Calculated properties

| compound | symmetry | case | functional | average volume per atom [Å3/atom] | measured |
|---|---|---|---|---|---|
| delta-titanium(II) hydride | Fm-3m | - | GGA-PBEsol | 7 | volume = 7.25 Å³/atom (diffraction) |
| LaCu2 | P6/mmm | - | GGA-PBEsol | 20 | volume = 20.81 Å³/atom (diffraction) |
| diamond (carbon) | - | (001) biaxial strain, ε = +1% | PBE+D3(BJ) | 6 | unstrained C (Fd-3m): volume = 5.67 Å³/atom (303 K, diffraction) |
| zincblende indium monophosphide | - | - | LDA | 25 | volume = 25.03 Å³/atom (diffraction) |
| K2NiF4-type distrontium titanate | - | - | PET-MAD-S 1.6 (machine-learned potential) | 14 | volume = 13.58 Å³/atom (diffraction) |
| KNaCl2 | P4/mmm | - | GGA-PBE | 28 | - |
| CsCl-type YMg | - | - | r²SCAN | 28 | volume = 27.37 Å³/atom (diffraction) |
| carobbiite (potassium fluoride) | - | (001) biaxial strain, ε = -1.5% | PET-OMat-S (machine-learned potential) | 19 | unstrained KF (Fm-3m): volume = 19.11 Å³/atom (diffraction) |
| WTe2 | R3m | - | rev-vdW-DF2 | 26 | - |
| alpha-titanium | P63/mmc | - | PET-MAD-S 1.6 (machine-learned potential) | 17 | volume = 17.64 Å³/atom (diffraction) |
| tetragonal barium dioxide | I4/mmm | under an applied pressure of 2.5 GPa | PET-OMat-S+D3(BJ) (machine-learned potential) | 16 | BaO2 (I4/mmm) at ambient pressure: volume = 16.33 Å³/atom (diffraction) |
| heazlewoodite-type nickel subselenide | - | - | GGA-PBEsol | 15 | volume = 15.21 Å³/atom (diffraction) |